Tl3BS3 in P2_1/m, monoclinic
functional: r²SCAN
ΔHf: -0.52 eV/atom

MoLa3O7 in P2_12_12_1, orthorhombic
functional: r2SCAN+U
ΔHf: -3.32 eV/atom

ScTiCoNi in F-43m
functional: r²SCAN
ΔHf: -0.32 eV/atom

BiLaO3 in R3c, rhombohedral
functional: r²SCAN
ΔHf: -2.45 eV/atom

Sn2MnLa6S14 in P3, trigonal
functional: r²SCAN
ΔHf: -1.89 eV/atom

Mo2YCsO8 in P2/c, monoclinic
functional: r²SCAN
ΔHf: -2.65 eV/atom

Al2Se5 in C2/m, monoclinic
functional: r2SCAN+rVV10
ΔHf: -0.68 eV/atom

Ag2Te2O7 in Imma, orthorhombic
functional: r²SCAN
ΔHf: -0.77 eV/atom

SrNi2(PO4)2 in P-1
functional: r2SCAN+U
ΔHf: -2.42 eV/atom

USrBa2O6 in P2_1/c, monoclinic
functional: r²SCAN
ΔHf: -3.35 eV/atom
measured: USrBa2O6 (perovskite type): formation enthalpy -3257.3 kJ/mol (298.15 K, solution calorimetry)

demicheleite-(Cl) (bismuth sulfide chloride)
functional: r2SCAN+rVV10
ΔHf: -0.83 eV/atom
measured: formation enthalpy -208 kJ/mol (give or take 0.023, at 298 K, from decomposition pressures)

PtK2As2 in Cmcm, orthorhombic
functional: r2SCAN+rVV10
ΔHf: -0.60 eV/atom

Tm2PbS4 in Pnma, orthorhombic
functional: r²SCAN
ΔHf: -1.92 eV/atom

Li3AlH6 in R-3
functional: r²SCAN
ΔHf: -0.34 eV/atom
measured: formation enthalpy -311 kJ/mol (most negative of the experimental literature values in a review)

orthorhombic lutetium chromite
functional: r2SCAN+U
ΔHf: -3.19 eV/atom

ZnCd3O4 in Pmn2_1, orthorhombic
functional: r²SCAN
ΔHf: -1.29 eV/atom

lead(IV) fluoride in I4/mmm, tetragonal
functional: r2SCAN+rVV10
ΔHf: -2.07 eV/atom
measured: formation enthalpy -225.1 kcal/mol (single crystal, 298 K)

InMg2AgSe4 in Cm, monoclinic
functional: r2SCAN+rVV10
ΔHf: -0.95 eV/atom

KFe2Se3 in Cmcm
functional: r²SCAN
ΔHf: -0.78 eV/atom

PtCa4O6 in R-3c, rhombohedral
functional: r²SCAN
ΔHf: -2.58 eV/atom

InNbS2 in P-6m2
functional: r²SCAN
ΔHf: -1.01 eV/atom

InZnAsSe in R3m, rhombohedral
functional: r2SCAN+rVV10
ΔHf: -0.55 eV/atom

Sc6Te2S in C2/m, monoclinic
functional: r²SCAN
ΔHf: -1.09 eV/atom

Cs2UTe3 in C2/m
functional: r2SCAN+rVV10
ΔHf: -1.21 eV/atom

CrThS3 in Pnma
functional: r²SCAN
ΔHf: -1.75 eV/atom

NaKSO4 in P3m1, trigonal
functional: r²SCAN
ΔHf: -2.00 eV/atom

CuLaBaSe3 in Cmcm, orthorhombic
functional: r2SCAN+rVV10
ΔHf: -1.87 eV/atom

AlSr2O4 in I4/mmm, tetragonal
functional: r²SCAN
ΔHf: -2.91 eV/atom

CaSr4Se5 in I4/mmm, tetragonal
functional: r2SCAN+rVV10
ΔHf: -2.36 eV/atom

MgBi4Te7 in P-3m1, trigonal
functional: r2SCAN+rVV10
ΔHf: -0.39 eV/atom

Mn2SrF6 in P-31m, trigonal
functional: r2SCAN+U
ΔHf: -3.35 eV/atom

Ge5Se6 in C2/m, monoclinic
functional: r²SCAN
ΔHf: -0.15 eV/atom